Calculated properties

In3AlN4 in Pm was studied in CHGNet 0.3.0 (machine-learned potential), where its cell volume per atom equals 15 Å³/atom.
Cs₂Pb₂BrCl₅ in Cm was studied in DFT-PBEsol, where its cell volume per atom equals 34 Å³/atom.
Si2SeS3 in P21 was studied in HSE06+D3, where its cell volume per atom equals 25 Å³/atom.
Within DFT-HSE06, Ca₂PtNiN in P4/mmm is found to have a cell volume per atom of 17 Å³/atom.
Within DFT (LDA), Li2BaSrSb2 in P-4m2 is found to have a cell volume per atom of 34 Å³/atom.
Within PET-OMAD-S (machine-learned potential), TaNi₂ in Immm is found to have a cell volume per atom of 13 Å³/atom. Measurements on TaNi2 (I4/mmm) find a volume of 13.23 Å³/atom (diffraction).
Sr2NiCuSb2 in P-6m2 was studied in DFT (LDA), where its cell volume per atom equals 24 Å³/atom.
Within DFT-r2SCAN, AuAg₂In in F222 is found to have a cell volume per atom of 18 Å³/atom.
Within EAM (force field), hcp Ag in P6₃/mmc (+2% biaxial strain parallel to (112̄0)) is found to have a cell volume per atom of 17 Å³/atom. Measurements on unstrained Ag (P63/mmc) find a volume of 17.81 Å³/atom (diffraction).
YScOSe₂ in P4/nmm was studied in HISS+SOC, where its cell volume per atom equals 21 Å³/atom.
ordered Cd₀.₅Zn₀.₅Se in Pmc2₁ was studied in DFT (LDA), where its cell volume per atom equals 25 Å³/atom.
Within SevenNet-l3i5 (machine-learned potential), Pd2Ni in I4/mmm (+2% uniaxial strain along [001]) (remark: doubtful: it relaxed to a cell whose proportions differ from the given one's by over 8%) is found to have a cell volume per atom of 14 Å³/atom.
Within rev-vdW-DF2, Sn₂PtS₄Se₂ in C2/m (-1% biaxial strain parallel to (100)) is found to have a cell volume per atom of 23 Å³/atom.
Cd₄SeS₂Te in Cm was studied in PET-OMat-S (machine-learned potential), where its cell volume per atom equals 30 Å³/atom.
TiAlNb₂O₈ in C222 was studied in MACE-MPA-0 (machine-learned potential), where its cell volume per atom equals 12 Å³/atom.
CdSO4 in Cmcm was studied in DFT-PBEsol, where its cell volume per atom equals 12 Å³/atom. In the lab, CdSO4 (Pmn21) shows a volume of 12.12 Å³/atom (diffraction).
SOD-ZnO was studied in r2SCAN+D3(BJ)-ATM, where its cell volume per atom equals 14 Å³/atom. When ZnO (P63mc) is measured, the volume is 11.90 Å³/atom (298 K, diffraction).
Within DFT-PBEsol, MgInAlSeS₃ in P1 is found to have a cell volume per atom of 24 Å³/atom.
CaBiO2I in I4mm was studied in AM05, where its cell volume per atom equals 21 Å³/atom.
ordered Ge₀.₇₅Si₀.₂₅O₂ in Pmmm was studied in DFT-r2SCAN, where its cell volume per atom equals 9 Å³/atom.
MgTe in C2/m was studied in PET-OMAD-S+D3(BJ) (machine-learned potential), where its cell volume per atom equals 30 Å³/atom. As measured, MgTe (P63mc) has a volume of 33.00 Å³/atom (diffraction).
In₂B₅P₃As₄ in R3m was studied in DFT-PBEsol, where its cell volume per atom equals 16 Å³/atom.
ordered Sn₀.₅Ge₀.₅ in P3m1 (pressure: 3 GPa) was studied in DFT-r2SCAN, where its cell volume per atom equals 28 Å³/atom.
Within DFT-PBEsol, HfNb₃ in P4/mmm is found to have a cell volume per atom of 18 Å³/atom.
LaRu2GeP in I4mm (+1% biaxial strain in the (001) plane) was studied in vdW-DF-C09, where its cell volume per atom equals 18 Å³/atom.
CdHgBe₄S₆ in P3m1 was studied in DFT (LDA), where its cell volume per atom equals 17 Å³/atom.
MgPd2Sn in Fm-3m was studied in BEEF-vdW, where its cell volume per atom equals 18 Å³/atom.
Ga₄Al₃As₇ in R3m was studied in DFT-r2SCAN, where its cell volume per atom equals 23 Å³/atom.
Within SCAN+rVV10, Hf₂ZrSeTe₅ in P3m1 (pressure: 6 GPa) is found to have a cell volume per atom of 25 Å³/atom.
YPO₂F₂ in P4̄m2 was studied in optB88-vdW, where its cell volume per atom equals 13 Å³/atom.
LaIr in C2/m was studied in PET-OMat-S (machine-learned potential), where its cell volume per atom equals 31 Å³/atom.
Ga₂AlBN₄ in P3m1 was studied in DFT (LDA), where its cell volume per atom equals 10 Å³/atom.